When UGa2 in P6/mmm, No. 191 is calculated with PBEsol (remark: doubtful: the cell's symmetry or starting geometry may have kept it from a lower structure), the E_form is -0.15 eV/atom. Measurements on it find a formation enthalpy of -0.419 eV per atom (give or take 0.062, at 298 K, by liquid gallium solution calorimetry).